DFT results

C15 Al2Pu by rMS-RPBEl (remark: not the ground state) => energy of formation -0.45 eV/atom; vs lab value: formation enthalpy = -142.3 kJ/mol (solution calorimetry)
S3Se2TeZr3 (Cm) by r2SCAN+D3(BJ) => energy of formation -1.63 eV/atom
MgZr3Ir2NiIn2 (Amm2) by AM05 (remark: doubtful: it includes the strain energy of another functional's geometry) => energy of formation -0.56 eV/atom
MnGe4Se5 (I4) by PET-OMat-S (machine-learned potential) (remark: not the ground state) => energy of formation -0.24 eV/atom